Computed values

formula & space group & case & theory & remark & result & experimental value \\
\hline
tetragonal carbon diselenide (CSe$_2$) & P4$_2$/mnm, No. 136 & at a pressure of 1 GPa & rVV10 & doubtful & hole effective mass (harmonic mean over directions) 0.678 m₀ & - \\
monoclinic intermetallic Sc$_3$Pd$_4$Zn$_2$ & C2/m, No. 12 & - & TM & doubtful: the cell isn't fully relaxed & electronic density of states near the Fermi level (within about 0.2 eV) 0.494 states/eV per atom & - \\
trigonal Pb$_5$C$_3$Ge$_2$ & P3m1, No. 156 & - & DFT (r2SCAN) & doubtful: a label or description may not fit the structure that was computed & Pb-site bond distance averaged over the first neighbor shell 2.384 angstrom & - \\
tetragonal intermetallic VZn$_5$Ag$_2$ & I4/mmm, No. 139 & - & PET-OMat-S (machine-learned potential) & without LO-TO splitting & top zone-centre optical mode 230 cm⁻¹ & - \\
C32H34N2O2S2 & P-1 & - & r2SCAN+rVV10 & - & average volume per atom 9 Å^3/atom & volume = 9.44 Å³/atom (173 K, diffraction) \\
hexagonal intermetallic Y$_2$TiAu$_6$ & P6/mmm, No. 191 & - & HISS & - & magnetic moment per atom 0.2 μB per atom & - \\
cubic intermetallic Pt$_7$Cu & Fm-3m, No. 225 & at a pressure of 2.5 GPa & hybrid DFT (HSE06) & - & computed bandgap energy 0.0 eV & - \\
zircon-type LuVO4 & I41/amd & +1% uniaxial strain along [110], other dimensions held & DFT (r2SCAN) & - & average distance from each atom to its closest neighbor 1.805 angstrom; minimum first-shell coordination distance d$_{min}$ of V 1.713 angstrom; distance from vanadium to the furthest atom in its first coordination sphere 1.713 angstrom & - \\
tetragonal HfAgSiAs & P4/nmm, No. 129 & - & hybrid DFT (HSE06) & doubtful: it includes the strain energy of another functional's geometry & ΔE$_f$ -0.5 eV/atom & - \\
triclinic C$_{12}$H$_{14}$N$_4$O$_6$Zn & P-1, No. 2 & at a pressure of 1 GPa & r2SCAN+D3(BJ) & - & CBM effective mass 1.64 m₀ & - \\
tetragonal intermetallic AlW$_8$ & I4/mmm, No. 139 & - & MACE-MPA-0 (machine-learned potential) & - & ΔE$_f$ 0.0 eV/atom & - \\
rhombohedral thallium indium fluoride TlInF$_6$ & R-3, No. 148 & - & DFT (r2SCAN) & - & C33 63.81 GPa; C44 34.35 GPa; isotropic Poisson ratio (VRH) 0.191; speed of sound (longitudinal, polycrystalline) 2.769 km s⁻¹; polycrystalline shear wave velocity 1.712 km s⁻¹; Debye characteristic temperature from elastic data 227.1 K & - \\
rhombohedral LaHI$_2$ & R3m, No. 160 & - & LDA (VWN) & - & computed lowest direct bandgap 2.704 eV & - \\
Ni7GeAs2 & I4/mmm & - & MACE-MPA-0 (machine-learned potential) & - & G$_{VRH}$ 51.10 GPa; polycrystalline Young's modulus (Hill) 139.2 GPa; C11 225.3 GPa; C12 121.8 GPa; C13 157.1 GPa; C33 193.8 GPa & - \\
orthorhombic AgCNSe & Pnnm, No. 58 & under biaxial strain of -2.4% in the (010) plane & DFT (r2SCAN) & - & hole effective mass (harmonic mean over directions) 0.749 m₀; E(ε) − E(0) 3.038 meV/atom; ⟨σ$_∥$⟩ (tension positive) -0.827 GPa & - \\
chrysene (C$_{18}$H$_{12}$) & - & at a pressure of 2 GPa & rVV10 & - & hole effective mass (harmonic mean over directions) 1.583 m₀ & - \\